DFT results

Crystal, Space group, experiment, Method, Remark, Result
InCo4BaO7, F-43m, -, r2SCAN+U, -, largest atomic moment 2.47 μB; magnetisation 0.00 T; size of the spin polarisation at Fermi level 0.0 %; lead of parallel spins over the best other order -82 meV per magnetic atom
CoKP, P4/nmm, -, r2SCAN+rVV10, -, largest atomic moment 0.43 μB; magnetisation 0.00 T; size of the spin polarisation at Fermi level 0.0 %; lead of parallel spins over the best other order -5 meV per magnetic atom
NpF5, I4/m, -, r²SCAN, -, largest atomic moment 1.74 μB; magnetisation 0.00 T
Be2Co4NbSc, P4/mmm, -, r²SCAN, -, largest atomic moment 0.90 μB; magnetisation 0.00 T; size of the spin polarisation at Fermi level 0.0 %; lead of parallel spins over the best other order -15 meV per magnetic atom
Fe2CdAg2S5, Cc, -, r²SCAN, -, largest atomic moment 3.47 μB; magnetisation 0.00 T; lead of parallel spins over the best other order -357 meV per magnetic atom
LiRuO3, R3c, -, HSE06, -, largest atomic moment 1.44 μB; magnetisation 0.00 T; lead of parallel spins over the best other order -139 meV per magnetic atom
CoH, Fm-3m, "ordered moment 1.3 μB (powder, for Co)", r²SCAN, -, largest atomic moment 1.55 μB; magnetisation 0.00 T; lead of parallel spins over the best other order -38 meV per magnetic atom
CsNb3O6, P-62m, -, r²SCAN, -, largest atomic moment 0.16 μB; magnetisation 0.08 T; size of the spin polarisation at Fermi level 82 %; lead of parallel spins over the best other order 11 meV per magnetic atom
MnEuSi, Pnma, -, PBE, -, largest atomic moment 6.61 μB; magnetisation 0.84 T; size of the spin polarisation at Fermi level 44 %; lead of parallel spins over the best other order -83 meV per magnetic atom
GaCr3C, Pm-3m, -, r²SCAN, -, largest atomic moment 2.11 μB; magnetisation 1.39 T; size of the spin polarisation at Fermi level 1 %; lead of parallel spins over the best other order 17 meV per magnetic atom
GaTb3Ca2Si2, Cmcm, -, r²SCAN, 4f moments left out; the magnetic order is undecided, largest atomic moment 0.06 μB; magnetisation 0.00 T; size of the spin polarisation at Fermi level 21 %; lead of parallel spins over the best other order 1 meV per magnetic atom
Fe2O2F, C2/c, -, r²SCAN, -, largest atomic moment 3.52 μB; magnetisation 0.00 T; lead of parallel spins over the best other order -170 meV per magnetic atom
Ti3Ni, Pm-3n, -, r²SCAN, -, largest atomic moment 0.27 μB; magnetisation 0.00 T; size of the spin polarisation at Fermi level 0.0 %; lead of parallel spins over the best other order -2 meV per magnetic atom
Mo2Sm2O7 pyrochlore, -, -, r²SCAN, 4f moments left out, largest atomic moment 1.16 μB; magnetisation 0.33 T; size of the spin polarisation at Fermi level 100 %; lead of parallel spins over the best other order 51 meV per magnetic atom
MnMgSi2, Pnma, -, r²SCAN, -, largest atomic moment 1.92 μB; magnetisation 0.00 T; size of the spin polarisation at Fermi level 0.0 %; lead of parallel spins over the best other order -74 meV per magnetic atom
VMn4O5, C2/m, -, r2SCAN+U, -, largest atomic moment 4.24 μB; lead of parallel spins over the best other order -110 meV per magnetic atom
Mn3Sr2O8, R-3m, -, r²SCAN, the magnetic order is undecided, largest atomic moment 2.56 μB; magnetisation 0.00 T; lead of parallel spins over the best other order 0.0 meV per magnetic atom
NH4FeS2, I-42d, -, r²SCAN, -, largest atomic moment 3.38 μB; magnetisation 0.00 T; lead of parallel spins over the best other order -533 meV per magnetic atom
RuCaSr2O6, P21/c, -, PBE, -, largest atomic moment 0.95 μB; magnetisation 0.00 T; size of the spin polarisation at Fermi level 0.0 %; lead of parallel spins over the best other order -3 meV per magnetic atom
Re8Mn7Sr10O44, P-3, -, r2SCAN+U, the magnetic order is undecided, largest atomic moment 4.22 μB; magnetisation 0.08 T; size of the spin polarisation at Fermi level 100 %
Cs2NiAs2, P4/mmm, -, r²SCAN, -, largest atomic moment 0.25 μB; magnetisation 0.03 T; size of the spin polarisation at Fermi level 8 %; lead of parallel spins over the best other order 41 meV per magnetic atom
MnBrCl, P21212, -, r2SCAN+U+rVV10, -, largest atomic moment 4.48 μB; magnetisation 0.00 T; lead of parallel spins over the best other order -29 meV per magnetic atom
FeAsO4, Cc, "FeAsO4 (P21/c): ordered moment 4.01 μB (for Fe, 4.2 K, time-of-flight neutron powder diffraction)", r2SCAN+U, -, largest atomic moment 3.84 μB; magnetisation 0.00 T; lead of parallel spins over the best other order -12 meV per magnetic atom
Sn6Fe6Zr, P6/mmm, -, PBE, -, largest atomic moment 2.34 μB; magnetisation 0.00 T; size of the spin polarisation at Fermi level 0.0 %; lead of parallel spins over the best other order -33.6 meV per magnetic atom
Li3Sr2CrN4, C2/c, -, r²SCAN, -, largest atomic moment 0.74 μB; magnetisation 0.00 T; lead of parallel spins over the best other order -2 meV per magnetic atom
Eu2HCl4, R-3m, -, r²SCAN, -, largest atomic moment 6.91 μB; magnetisation 0.96 T; lead of parallel spins over the best other order 1 meV per magnetic atom
Ni3La, R-3m, -, r²SCAN, the magnetic order is undecided, largest atomic moment 0.19 μB; magnetisation 0.06 T; size of the spin polarisation at Fermi level 53 %; lead of parallel spins over the best other order 0.0 meV per magnetic atom
FeZr2P2, P21/m, -, r2SCAN+rVV10, -, largest atomic moment 1.86 μB; magnetisation 0.25 T; size of the spin polarisation at Fermi level 32 %; lead of parallel spins over the best other order 5.4 meV per magnetic atom
RuOF3, C2, -, r²SCAN, -, largest atomic moment 1.17 μB; magnetisation 0.00 T; lead of parallel spins over the best other order -242 meV per magnetic atom
Ag5Zn2Fe3O10, C2/m, -, r²SCAN, -, largest atomic moment 3.82 μB; magnetisation 0.62 T
Os2ReO6, P21/c, -, r²SCAN, -, largest atomic moment 1.01 μB; magnetisation 0.00 T; size of the spin polarisation at Fermi level 0.0 %; lead of parallel spins over the best other order -23 meV per magnetic atom
MoKrI3, P-6m2, -, r2SCAN+rVV10, -, largest atomic moment 2.07 μB; magnetisation 0.00 T